Calculated properties

With r2SCAN+rVV10, we obtain for Cu8Ga [I4/mmm, No. 139] a mean atomic volume of 11.6 Å3/atom.
Calculations on SrHfTeO6 [P312, No. 149] with r2SCAN yield a mean atomic volume of 14.7 Å3/atom.
Calculations on cubic perovskite KNbO3 (-0.5% uniaxial strain along [001]) with MACE-MPA-0 (machine-learned potential) yield a mean atomic volume of 13.3 Å3/atom. Experimentally, unstrained KNbO3 (P4mm) has a volume of 12.98 Å³/atom (diffraction).
Calculations on MnPd8 [I4/mmm, No. 139] (spins alternating (001) planes) with PBEsol yield a mean atomic volume of 14.4 Å3/atom.
Calculations on BeMnS2 [I-42d, No. 122] (at 4.5 GPa) with PET-OMat-S (machine-learned potential) yield a mean atomic volume of 16.9 Å3/atom.
With r2SCAN, we obtain for CaN6 [Fddd, No. 70] (-3.6% biaxial strain in the (100) plane) a mean atomic volume of 12.6 Å3/atom.
Calculations on TaTiCo3Cu [R3m] with PBEsol yield a mean atomic volume of 12.2 Å3/atom.
With PET-OMat-S (machine-learned potential), we obtain for Rb4ZrTiBi4 [I222] a mean atomic volume of 45.4 Å3/atom.